{"compound": "ordered CdS₀.₈Te₀.₂", "space_group": "#82", "method": "PBEsol", "remark": "doubtful", "mean clamped-ion dielectric constant": 7.072, "average κL at 300 K [W m⁻¹ K⁻¹]": 5.552, "in-plane (⊥ c) lattice thermal conductivity at 300 K [W m⁻¹ K⁻¹]": 5.828, "lattice thermal conductivity parallel to c (300 K) [W m⁻¹ K⁻¹]": 4.998, "orientation-averaged phonon thermal conductivity at 300 K for isotopically pure material [W m⁻¹ K⁻¹]": 5.649, "polarization-averaged long-wavelength refractive index": 2.659}
{"compound": "SnHfO3", "space_group": "R-3c", "method": "LDA", "mean clamped-ion dielectric constant": 7.266, "polarization-averaged long-wavelength refractive index": 2.696, "birefringence (ne − no)": 0.013}
{"compound": "Y₂AgAuS₄", "space_group": "#6", "method": "r2SCAN", "mean clamped-ion dielectric constant": 6.897, "polarization-averaged long-wavelength refractive index": 2.626}
{"compound": "RbAsF₄", "space_group": "#5", "method": "HLE16", "mean clamped-ion dielectric constant": 1.891, "polarization-averaged long-wavelength refractive index": 1.375}
{"compound": "K₂SrSnS₄", "space_group": "#121", "system": "-4.5% biaxial strain in the (001) plane", "method": "HLE16", "mean clamped-ion dielectric constant": 3.879, "polarization-averaged long-wavelength refractive index": 1.970, "birefringence (ne − no)": 0.097}
{"compound": "ordered BaGa₂Se₀.₅S₁.₅Te₂", "space_group": "#6", "method": "PBEsol", "remark": "doubtful", "mean clamped-ion dielectric constant": 7.221, "polarization-averaged long-wavelength refractive index": 2.687}
{"compound": "ordered Ba₀.₅Sr₀.₅CO₃", "space_group": "#6", "method": "r2SCAN", "mean clamped-ion dielectric constant": 2.645, "polarization-averaged long-wavelength refractive index": 1.627}
{"compound": "Ba₂SiSe₄", "space_group": "#11", "method": "r2SCAN", "mean clamped-ion dielectric constant": 5.041, "polarization-averaged long-wavelength refractive index": 2.245}
{"compound": "BaMg2SbBi", "space_group": "P3m1", "method": "PBEsol", "remark": "doubtful", "mean clamped-ion dielectric constant": 11.80, "average κL at 300 K [W m⁻¹ K⁻¹]": 4.314, "in-plane (⊥ c) lattice thermal conductivity at 300 K [W m⁻¹ K⁻¹]": 4.585, "lattice thermal conductivity parallel to c (300 K) [W m⁻¹ K⁻¹]": 3.772, "orientation-averaged phonon thermal conductivity at 300 K for isotopically pure material [W m⁻¹ K⁻¹]": 4.364, "polarization-averaged long-wavelength refractive index": 3.435}
{"compound": "trirutile zinc tantalate", "system": "-1.5% uniaxial strain along [001]", "method": "r²SCAN+D3(BJ)", "mean clamped-ion dielectric constant": 5.091, "polarization-averaged long-wavelength refractive index": 2.256, "birefringence (ne − no)": 0.072}
{"compound": "ordered Mg₀.₅Cd₀.₂₅Zn₀.₂₅S", "space_group": "#38", "method": "r2SCAN", "mean clamped-ion dielectric constant": 4.542, "polarization-averaged long-wavelength refractive index": 2.131}
{"compound": "PbB₂S₄", "space_group": "#97", "method": "PBEsol", "mean clamped-ion dielectric constant": 8.006, "polarization-averaged long-wavelength refractive index": 2.829, "birefringence (ne − no)": -0.094}
{"compound": "Ga₃PAs₂", "space_group": "#44", "method": "PBEsol", "remark": "doubtful", "mean clamped-ion dielectric constant": 12.65, "average κL at 300 K [W m⁻¹ K⁻¹]": 33.09, "orientation-averaged phonon thermal conductivity at 300 K for isotopically pure material [W m⁻¹ K⁻¹]": 33.74, "polarization-averaged long-wavelength refractive index": 3.557}
{"compound": "LuGaNb2O8", "space_group": "Cm", "method": "r²SCAN+D3(BJ)-ATM", "mean clamped-ion dielectric constant": 4.203, "polarization-averaged long-wavelength refractive index": 2.050}
{"compound": "LaLuCu2O2Se2", "space_group": "P4mm", "method": "PBEsol", "remark": "doubtful", "mean clamped-ion dielectric constant": 8.598, "polarization-averaged long-wavelength refractive index": 2.932}
{"compound": "PbHg₂MgTe₄", "space_group": "#82", "method": "r2SCAN", "mean clamped-ion dielectric constant": 8.895, "polarization-averaged long-wavelength refractive index": 2.982}
{"compound": "α-Si3N4", "space_group": "P31c", "system": "+1.5% biaxial strain in the (11-20) plane", "experimental value": "unstrained Si3N4 (phase not stated): electronic permittivity 4; unstrained Si3N4 (α, P31c): refractive index 2.1 (single crystal)", "method": "r²SCAN+D3(BJ)", "mean clamped-ion dielectric constant": 4.045, "polarization-averaged long-wavelength refractive index": 2.011}
{"compound": "HfZrO4", "space_group": "Pmmn", "system": "2 + 2 superlattice", "method": "PBEsol", "mean clamped-ion dielectric constant": 5.383, "polarization-averaged long-wavelength refractive index": 2.320}
{"compound": "CsSr₂O₆I", "space_group": "#146", "method": "r2SCAN", "mean clamped-ion dielectric constant": 3.059, "polarization-averaged long-wavelength refractive index": 1.749, "birefringence (ne − no)": -0.042}
{"compound": "stannite Ag₂ZnSiSe₄", "space_group": "#121", "method": "r2SCAN", "remark": "doubtful", "mean clamped-ion dielectric constant": 7.200, "polarization-averaged long-wavelength refractive index": 2.683}
{"compound": "Ba₃Mg₃SbAs₂H₃", "space_group": "#146", "method": "PBEsol", "mean clamped-ion dielectric constant": 8.943, "polarization-averaged long-wavelength refractive index": 2.990, "birefringence (ne − no)": -0.123}
{"compound": "cadmium diphosphide", "space_group": "#33", "system": "-1.5% uniaxial strain along [010]", "experimental value": "unstrained CdP2 (P43212): refractive index 3.281 (single crystal, at 632.8 nm, along c, 293 K); unstrained CdP2 (tetragonal): electronic permittivity 8.1 (single crystal, in the basal plane, 300 K, infrared reflectivity oscillator fit)", "method": "HLE16", "mean clamped-ion dielectric constant": 7.169, "polarization-averaged long-wavelength refractive index": 2.678}
{"compound": "lutetium orthoniobate", "space_group": "#13", "method": "EV93", "mean clamped-ion dielectric constant": 4.849, "polarization-averaged long-wavelength refractive index": 2.202}
{"compound": "Ba₃As₂O₈", "space_group": "#166", "method": "AK13", "mean clamped-ion dielectric constant": 3.109, "polarization-averaged long-wavelength refractive index": 1.763, "birefringence (ne − no)": 0.025}
{"compound": "Sc₅GaN₆", "space_group": "#8", "method": "r²SCAN+D3(BJ)-ATM", "mean clamped-ion dielectric constant": 6.062, "polarization-averaged long-wavelength refractive index": 2.462}
{"compound": "tetragonal yttrium oxide fluoride", "experimental value": "refractive index 1.682 (tetragonal, at 589 nm, least principal value)", "method": "PBEsol", "mean clamped-ion dielectric constant": 3.454, "polarization-averaged long-wavelength refractive index": 1.858, "birefringence (ne − no)": -0.132}
{"compound": "KAgTl₂O₂", "space_group": "#8", "method": "r²SCAN+D3(BJ)-ATM", "remark": "doubtful", "mean clamped-ion dielectric constant": 7.085, "polarization-averaged long-wavelength refractive index": 2.662}
{"compound": "CaMgTl₂Br₆", "space_group": "#148", "method": "r2SCAN", "mean clamped-ion dielectric constant": 3.658, "polarization-averaged long-wavelength refractive index": 1.913, "birefringence (ne − no)": -0.043}
{"compound": "InGaAlSb₃", "space_group": "#9", "method": "r2SCAN", "remark": "doubtful", "mean clamped-ion dielectric constant": 13.31, "polarization-averaged long-wavelength refractive index": 3.648}
{"compound": "CsBa₂O₆I", "space_group": "#146", "method": "PBEsol", "mean clamped-ion dielectric constant": 3.376, "polarization-averaged long-wavelength refractive index": 1.837, "birefringence (ne − no)": -0.049}
{"compound": "InTaO4", "space_group": "P21/c", "method": "r²SCAN+D3(BJ)-ATM", "mean clamped-ion dielectric constant": 4.633, "polarization-averaged long-wavelength refractive index": 2.153}
{"compound": "Y4Se3OF4", "space_group": "I4mm", "method": "r2SCAN", "mean clamped-ion dielectric constant": 5.072, "polarization-averaged long-wavelength refractive index": 2.252, "birefringence (ne − no)": -0.263}